Computed values

We ran r2SCAN meta-GGA on cinnabar-type mercury telluride (under biaxial strain of +2.25% in the (0001) plane) and found that its computed lowest direct band-gap energy E_dir is 1.242 eV. As measured, unstrained HgTe (F-43m) has a band gap of 0.0 eV (300 K).
When aluminum indium nitride (Al3In2N5) [R-3m] is calculated with HSEsol, the computed lowest direct band-gap energy E_dir is 3.307 eV.
When wurtzite InP [P63mc] (-3% biaxial strain in the (11-20) plane) is calculated with HSE06@PBE, the computed lowest direct band-gap energy E_dir is 1.540 eV. As measured, InP (P63mc) has a band gap of 1.42 eV (nanostructure, 300 K, photoluminescence).
We ran HSE06@PBE on rubidium tin oxide (Rb2Sn2O3) [R-3m] (under biaxial strain of -0.5% in the (0001) plane) and found that its computed lowest direct band-gap energy E_dir is 1.873 eV.
When 4H-zinc sulphide (under biaxial strain of +1.6% in the (10-10) plane) is calculated with HSE06@PBE, the computed lowest direct band-gap energy E_dir is 3.253 eV. Experimentally, unstrained ZnS (4H, P63mc) has a band gap of 3.85 eV.
When ZnO [F-43m] is calculated with HSE06 hybrid DFT, the computed lowest direct band-gap energy E_dir is 2.292 eV. When it is measured, the band gap is 3.27 eV (zinc blende).
We ran GW (G0W0@PBE) on cubic barium stannate [Pm-3m] (initial space group: Pm-3m) and found that its computed lowest direct band-gap energy E_dir is 2.512 eV. Measurements on BaSnO3 (Pm-3m) find a smallest direct gap of 3.5 eV (cubic perovskite, approximate).
We ran HSE06@PBE on In3GaTeSe3 [P3m1] and found that its computed lowest direct band-gap energy E_dir is 0.932 eV.
We ran GGA-PBE on wurtzite magnesium sulfide [P63mc] (input structure: wurtzite (B4)) and found that its computed lowest direct band-gap energy E_dir is 3.474 eV.
When aluminum antimonide is calculated with HSE06 hybrid DFT, the computed lowest direct band-gap energy E_dir is 2.259 eV. Experimentally, it has a smallest direct gap of 2.22 eV (zincblende, 298 K, electroreflectance).
When strontium zinc nitride (Sr2ZnN2) [I4/mmm] (under biaxial strain of -2% in the (100) plane) is calculated with GLLB-SC, the computed lowest direct band-gap energy E_dir is 2.377 eV.
We ran PW91 on Ga2CS [P3m1] (in the unit cell of Al2CS) and found that its computed lowest direct band-gap energy E_dir is 1.613 eV.
We ran HSE06@PBE on Zn4SnSiO8 [I-4] and found that its computed lowest direct band-gap energy E_dir is 3.619 eV.
We ran PBE0@PBE on CdSnO3 [Pnma] and found that its computed lowest direct band-gap energy E_dir is 3.196 eV. Measurements on it find a band gap of 3.0 eV (powder).
When Cd2SeTe [R3m] (+3% biaxial strain in the (0001) plane, other dimensions held) is calculated with PBE0@PBE, the computed lowest direct band-gap energy E_dir is 1.500 eV.
When Ba2BiTaO6 [R-3] (-1% biaxial strain in the (0001) plane) is calculated with PBE0@PBE, the computed lowest direct band-gap energy E_dir is 4.512 eV. In experiments on Ba2BiTaO6 (R-3), the band gap is 3.2 eV (film, 40 nm, optical absorption).
We ran HSE06@PBE on CdZnCl2Br2 [Cm] and found that its computed lowest direct band-gap energy E_dir is 4.491 eV.
When potassium lanthanum tin oxide (KLaSn2O6) [P4/mmm] (-1.5% [001] uniaxial strain) is calculated with GGA-PBEsol, the computed lowest direct band-gap energy E_dir is 2.139 eV.
When SiO2 [Fd-3m] (at 1.5 GPa) is calculated with WC, the computed lowest direct band-gap energy E_dir is 5.596 eV. In experiments on SiO2 (P42/mnm) at ambient pressure, the optical gap is 8.75 eV (single crystal, 290 K, optical absorption threshold).
We ran GGA-PBEsol on scandium aluminum gallium oxide (Sc2AlGaO6) [R3] (under biaxial strain of +2.4% in the (0001) plane) and found that its computed lowest direct band-gap energy E_dir is 4.223 eV.
When SrSbSe2F [P4/nmm] (+2.4% biaxial strain in the (001) plane, other dimensions held) is calculated with HSE06 hybrid DFT (remark: doubtful: the step to a band edge, which was taken from another method's bands, may not hold here), the computed lowest direct band-gap energy E_dir is 0.205 eV.
We ran HSE06@PBE on 3R-WS2 [R3m] (+2% uniaxial strain along [0001]) and found that its computed lowest direct band-gap energy E_dir is 2.479 eV. Experimentally, unstrained WS2 (3R, R3m) has a smallest direct gap of 2.06 eV (77 K, A exciton transition energy, exciton binding not added).
When hafnia [P3121] is calculated with B3LYP, the computed lowest direct band-gap energy E_dir is 6.329 eV. Experiment gives HfO2 (monoclinic, P21/c) a smallest direct gap of 5.61 eV (powder, 300 K, diffuse reflectance).
When HfS3 [P21/m] (+4.5% biaxial strain in the (001) plane) is calculated with GW (G0W0@PBE), the computed lowest direct band-gap energy E_dir is 2.092 eV. As measured, HfS3 (monoclinic ZrSe3-type, P21/m) has a smallest direct gap of 2.3 eV (nanostructure, UV-vis-NIR absorption).
We ran HSE06 hybrid DFT on YScInN3 [P3m1] (on the lattice of YScGaN3) and found that its computed lowest direct band-gap energy E_dir is 3.201 eV.
When Ba6SiGeO10 [I-42m] (under biaxial strain of -0.5% in the (110) plane) is calculated with vdW-DF-C09, the computed lowest direct band-gap energy E_dir is 3.271 eV.
We ran r2SCAN meta-GGA on sodium tantalum niobium oxide (Na2TaNbO6) [P4/m] and found that its computed lowest direct band-gap energy E_dir is 2.615 eV.
When SnSi7 [P-43m] (on the lattice of Si7Ge) is calculated with DFT-LDA (remark: doubtful: the gap is so narrow that the bands may be crossed or inverted), the computed lowest direct band-gap energy E_dir is 0.051 eV.
We ran GGA-PBEsol on Hf3Si3N8 [Pm] and found that its computed lowest direct band-gap energy E_dir is 2.173 eV.
We ran HSE06@PBE on Sn2WO5 [C2/m] (on the lattice of Pb2WO5) and found that its computed lowest direct band-gap energy E_dir is 3.710 eV.
When SnGeSe2 [Pmc21] (in the unit cell of SnGeS2) is calculated with rev-vdW-DF2, the computed lowest direct band-gap energy E_dir is 0.608 eV.
When MgZnSSe [P3m1] (under biaxial strain of +1.5% in the (0001) plane) is calculated with HSE06@PBE, the computed lowest direct band-gap energy E_dir is 2.558 eV.